First-principles data

PW91+SOC gives InBN2 (P-4m2) a theoretical VBM–CBM gap of 0.8 eV.
HSEsol gives YScIn$_{2}$N$_{4}$ (P4mm, no. 99) a theoretical direct gap E$_{g}$,dir of 1.665 eV.
DFT-PBEsol gives Ni$_{3}$SnIn$_{2}$ (P-6m2, no. 187) a crystal density of 8.659 g/cm³, a mean nearest-neighbour distance of 2.603 angstrom, a lattice constant a of 5.220 angstrom, a lattice constant c of 4.262 angstrom and a mean bond length between the Sn site and its 6 nearest neighbours of 2.605 angstrom.
SevenNet-l3i5 (machine-learned potential) gives K2PdBr4 (P4/mmm) (+3% uniaxial strain along [001], other dimensions held) a strain energy E$_{s}$ of 1.842 meV atom⁻¹ and a σ (uniaxial, tension positive) of 0.528 GPa.
PBEsol+D3 predicts that GaAlP2 (P3m1) has a hole eff. mass (directional harmonic avg.) of 0.321 m0.
DFT-PBEsol predicts that Y$_{3}$TlZn$_{2}$ (P-3m1, no. 164) has a D(E) averaged from about 0.4 eV below to about 0.4 eV above E$_{F}$ of 0.790 states/eV per atom, a Voigt–Reuss–Hill shear modulus of 35.12 GPa, an isotropic Young's modulus in the Voigt–Reuss–Hill (VRH) scheme of 89.74 GPa, a maximum phonon frequency at Γ (simulation cell) of 160.6 cm⁻¹, an energy of mixing ΔE$_{mix}$ (reference states: YTl and YZn, both in space group Pm-3m) of 6.184 meV atom⁻¹ and a Poisson's ratio (Voigt–Reuss–Hill average) of 0.278.
DFT-PBEsol predicts that rock-salt scandium monosulphide (at 5 GPa) (remark: without LO-TO splitting) has an ω$_{max}$(Γ) of 353 cm⁻¹.
DFT-PBEsol predicts that ordered BeTe$_{0.75}$S$_{0.25}$ (P-43m, no. 215) has a crystal density of 4.694 g/cm³, a mean nearest-neighbour distance of 2.263 angstrom, a lattice constant a of 5.423 angstrom, an avg. distance from Te to its 4 NNs of 2.412 angstrom and an avg. distance from S to its 4 NNs of 2.174 angstrom.
PET-OMat-S (machine-learned potential) predicts that HgAl$_{2}$C$_{2}$ (P-3m1, no. 164) has a mean atomic volume of 14 Å3/atom.
PET-MAD-S 1.6 (machine-learned potential) predicts that ordered Ga$_{0.75}$Al$_{0.25}$Sb (P-43m, no. 215) has a mean atomic volume of 29 Å3/atom.
DFT-PBEsol gives Pb2MoWO8 (I-4) a mean atomic volume of 15 Å3/atom.
PBE+rVV10L gives LaGa$_{2}$ (P6/mmm, no. 191) a mean atomic volume of 24 Å3/atom. Experimentally, it has a volume of 23.72 Å³/atom (293 K, diffraction).
optB86b-vdW gives L12 PdCu$_{3}$ (biaxial ε$_{∥}$ = -0.8%, (001) plane) a mean atomic volume of 12 Å3/atom. In the lab, unstrained PdCu3 (Pm-3m) shows a volume of 12.56 Å³/atom (diffraction).
GW (G0W0 from PBE) predicts that antifluorite dilithium telluride (under uniaxial strain of +2.4% in the [111] direction) has a theoretical direct gap E$_{g}$,dir of 4.479 eV.
DFT-PBE predicts that yttrium hypocarbide (R-3m, no. 166) has a resistivity–mean free path product in the basal plane of 14.35 10⁻¹⁶ Ω m² and a product of resistivity and electron mean free path along the c direction of 33.20 10⁻¹⁶ Ω m².
DFT-PBEsol predicts that zinc-blende aluminum monophosphide has a Poisson's ratio (Voigt–Reuss–Hill average) of 0.276, a v$_{L}$ (polycrystal) of 7.942 km s⁻¹, a transverse elastic wave velocity in the polycrystal of 4.418 km s⁻¹ and a Debye temperature from elastic constants of 535.5 K. In experiments on it, the Debye temperature is 687 K (300 K).